Calculated properties

[r2SCAN+U] NiFeReO6 (P42nm, #102): ρ_calc = 6.94 g cm⁻³, energy above the convex hull of competing phases = 84 meV atom⁻¹
[r2SCAN] Cr2ReOsB2 (Fmm2, #42): shear modulus = 157 GPa, E = 397 GPa
[DD-RSH-CAM with spin-orbit coupling] Rb2Se3 (Cmc21): calculated DD-RSH-CAM minimum direct gap minus fundamental gap = 0.09 eV
[PBE+U] Ba3MnTc2O9 (R-3m, #166): formation energy = -2.41 eV per atom
[r2SCAN] IrPt3Zn4 (I4/mmm, #139): formation energy = -0.52 eV per atom
[r2SCAN] EuDy2S4 (Pnma, #62) (remark: 4f moments left out): maximum on-site magnetic moment = 6.82 Bohr magnetons, Js = 0.00 T, energy gain of the FM state over the most stable alternative spin configuration = -1 meV per magnetic atom
[PBE] NbCuAl (Cmcm, #63): ρ_calc = 6.88 g cm⁻³, energy above the convex hull of competing phases = -55 meV atom⁻¹, cohesive energy = 4.96 eV per atom, electronic density of states at the Fermi level N(EF) = 0.47 per eV per atom
[HSEsol] Cu2MgS2 (P42/nmc): net spin moment = 0.00 Bohr magnetons per atom
[HSE06] KBiTi2O6 (P4mm, #99): calculated smallest direct band-gap energy Eg,dir = 4.04 eV [expt.: K0.5Bi0.5TiO3 (alloy, P4mm): optical gap = 3.01 eV (ceramic, direct-gap Tauc plot, UV-visible Tauc plot)]
[r2SCAN] CsSc(SO4)2 (P-3, #147): net spin moment = 0.00 Bohr magnetons per atom
[r2SCAN] BaLaAgCuO4 (P4mm, #99): maximum on-site magnetic moment = 0.50 Bohr magnetons, Js = 0.00 T, energy gain of the FM state over the most stable alternative spin configuration = -80 meV per magnetic atom
[r2SCANh] trinickel tellurate (R-3, #148): calculated smallest direct band-gap energy Eg,dir = 3.32 eV, ρ_calc = 6.19 g cm⁻³ [expt.: Ni3TeO6 (R3): band gap = 2.6 eV (single crystal, optical transmittance)]